Computed values

| Crystal | Space group | Case | Theory | Remark | Result | experiment |
|---|---|---|---|---|---|---|
| Rb2La2Sb2O | Imm2 | - | PBE+D3(BJ) | doubtful: it includes the strain energy of another functional's geometry | formation energy -1.2 eV per atom | - |
| MgCdSSe | P3m1 | (10-10)-plane biaxial strain: -1.6% | HSE06@PBE | - | calculated smallest valence-to-conduction band gap at the same k-point 2.213 eV | - |
| BaSrDyTaO6 | F-43m | - | PBE | - | V/N 15 Å^3/atom | - |
| AgBiAsI | Pmc21 | - | PBEsol | - | formation energy 0.2 eV per atom | - |
| Cs | Im-3m | -0.8% uniaxial strain parallel to [001] | PET-OMAD-S (machine-learned potential) | - | V/N 112 Å^3/atom | unstrained Cs (Im-3m): volume 110.45 Å³/atom (5 K, diffraction) |
| 2H-SiC | - | +2% biaxial strain parallel to (11-20), zero out-of-plane strain | GW (G0W0 from PBE) | - | calculated E_gap 3.0 eV | unstrained SiC (2H, P63mc): band gap 3.2 eV |
| CrMoO6 | P4/mmm | - | LAK | doubtful | total magnetic moment per atom 0.0 μB per atom | - |
| Cs2IrCl6 | Fm-3m | - | PBEsol | - | V/N 29 Å^3/atom | - |
| VTi2ZrN4 | P2/m | (010)-plane biaxial strain: -2% | PET-OMat-S (machine-learned potential) | - | elastic strain energy 12.95 meV atom⁻¹; mean biaxial stress (tension positive) -10.55 GPa | - |
| GaAlNSb | R3m | - | PET-OMat-S (machine-learned potential) | - | formation energy -0.3 eV per atom | - |
| La6CdInC2 | P4/mmm | - | MACE-MPA-0 (machine-learned potential) | - | formation energy -0.3 eV per atom | - |
| Pt2Ir2SiGe3 | Pm | - | MACE-MPA-0 (machine-learned potential) | - | lowest zone-center optical phonon frequency (negative if imaginary) 54.17 cm^-1 | - |
| HfTiCu2Ge2 | Cmmm | - | PET-MAD-S 1.6 (machine-learned potential) | - | bulk elastic modulus 134 GPa | - |
| TiNiAl2 | Fm-3m | P = 4.5 GPa | PBE | doubtful | total magnetic moment per atom 0.0 μB per atom | - |
| ZnCdIn4O8 | F-43m | - | PBEsol | - | V/N 13 Å^3/atom | - |
| Sr2RuNbO6 | C2/m | uniaxially strained by +2% along [010], zero transverse strain | PBE | - | total magnetic moment per atom 0.1 μB per atom | - |